DFT results

DFT (PBEsol) gives YAgAl in C2/m, monoclinic an average DOS within approximately ±0.2 eV of the Fermi level of 0.586 states/eV per atom, a Hill-averaged shear modulus G_H of 40.36 GPa, an E_VRH of 104.4 GPa, a total-energy difference E − E_Imm2 of 23.11 meV atom⁻¹, a Poisson's ratio ν_H in the Hill approximation of 0.293 and a polycrystalline P-wave velocity of 4.826 km/s.

r2SCAN+rVV10 gives WPtSe₂Te₂ in P3̄m1, trigonal a volumetric mass density of 9.130 g/cm^3, a ⟨d_NN⟩ of 2.621 Å, a lattice parameter along the a axis of 3.645 Å, a lattice parameter c of 12.52 Å and a mean bond length between the W site and its 6 nearest neighbours of 2.743 Å.

DFT (PBEsol) gives Gd₂CN₂O₂ in P3̄m1, trigonal (+1.5% biaxial strain in the (0001) plane, other dimensions held) a calculated energy gap of 2.67 eV.

DFT (PBEsol) gives Pd₈Al in I4/mmm, tetragonal an average DOS within approximately ±0.2 eV of the Fermi level of 1.073 states/eV per atom.

MS2 predicts that Ag₂HfS₂Se in C2/m, monoclinic has a calculated energy gap of 1.24 eV.

DFT (PBEsol) gives Zn₂AuAl in P4/mmm, tetragonal a Hill-averaged shear modulus G_H of 16.19 GPa, an E_VRH of 46.24 GPa, an elastic constant C11 of 149.2 GPa, an elastic constant C12 of 95.31 GPa, an elastic constant C13 of 80.85 GPa and an elastic constant C33 of 153.7 GPa.

r2SCAN+rVV10 predicts that Mo₂Sn₃Se₁₀ in C2/m, monoclinic (remark: doubtful: the cells may differ in a second way, such as a distortion that only some of them made, so their differences needn't come from the stated change) has a lattice parameter c of 6.002 Å, a volumetric mass density of 5.980 g/cm^3 and a ∠(a, c) of the conventional cell of 91.66 degrees.

PET-OMat-S (machine-learned potential) predicts that ZrCu₂Sn in P6₃/mmc, hexagonal (-2.4% biaxial strain in the (0001) plane) has a strain energy of 14.75 meV atom⁻¹ and a mean in-plane normal stress in the tension-positive convention of -5.825 GPa.

DFT (r2SCAN) gives Ga₂AlAs₃ in C222, orthorhombic an atomic volume of 22.8 Å3/atom.

DFT (PBEsol) gives Sc₃AsSeS in Imm2, orthorhombic a bulk modulus B of 96 GPa.

PBEsol+DMFT gives Lu₃CuO₆ in P1̄, triclinic (-3% uniaxial strain along [010]) a largest local d moment surviving at long times in the paramagnet of 0.019 μB and a largest equal-time local magnetic moment of any d shell of 0.813 μB.

vdW-DF2 predicts that In₂Ni₃As in R3̄m, rhombohedral has a ΔH_f of 0.07 eV/atom.

DFT (PBEsol) gives FeCo₂NiPd in P1̄, triclinic (P-1 order with 60% unlike pairs) an atomic volume of 11.5 Å3/atom.

rev-vdW-DF2 gives MoTaS2Se2 in P-6m2 an atomic volume of 19.9 Å3/atom.

Measurements on unstrained Sb2Se2Te (tetradymite type, R-3m) find a = 4.115 Å. HSE06+D3 gives Sb2Se2Te in R-3m (-2% uniaxial strain along [0001]) a lattice parameter along the a axis of 4.102 Å, a lattice parameter c of 29.11 Å, a volumetric mass density of 6.214 g/cm^3, a ⟨d_NN⟩ of 2.857 Å, a shortest Te–neighbor distance in the first coordination shell of 3.122 Å and a largest Te–ligand distance in the first coordination shell of 3.122 Å.

DFT (r2SCAN) gives an isolated sheet of VCl₃ a conduction band minimum below the vacuum level of 6.10 eV.

r2SCAN+rVV10 gives Au2Pt7 in P-31m (on the lattice of Ru2Pt7) an average DOS within approximately ±0.2 eV of the Fermi level of 1.160 states/eV per atom.

DFT (r2SCAN) gives RhCo₄ in I4/m, tetragonal (remark: doubtful: it includes the strain energy of another functional's geometry) a ΔH_f of 0.00 eV/atom.

hybrid DFT (HSE06) predicts that PtPdV₆Si₄ in Pm, monoclinic (-1% uniaxial strain along [010]) has an atomic volume of 13.2 Å3/atom.

hybrid DFT (HSE06) predicts that MoNiCu₅ in Cm, monoclinic (remark: doubtful: it includes the strain energy of another functional's geometry) has a ΔH_f of 0.26 eV/atom.

Experimentally, MgTi2O5 (Cmcm) has a volume of 11.37 Å³/atom (diffraction). rigid-ion Morse (force field) gives karrooite (MgTi2O5) in Cmcm an atomic volume of 11.7 Å3/atom.

MS0 predicts that Ru₂Te in P6₃/mmc, hexagonal has a ΔH_f of 0.34 eV/atom.

DFT (r2SCAN) predicts that TiCo₆Ge₆ in P6/mmm, hexagonal (-1.5% uniaxial strain along [0001]) has a lattice parameter along the a axis of 5.011 Å, a lattice parameter c of 7.488 Å, a volumetric mass density of 8.537 g/cm^3, a ⟨d_NN⟩ of 2.394 Å, a shortest Ti–neighbor distance in the first coordination shell of 2.497 Å and a largest Ti–ligand distance in the first coordination shell of 3.125 Å.

DFT (r2SCAN) predicts that IrSn₄ in Ccce, orthorhombic (-3.6% biaxial strain in the (010) plane, other dimensions held) has a strain energy of 42.66 meV atom⁻¹ and a mean in-plane normal stress in the tension-positive convention of -8.936 GPa.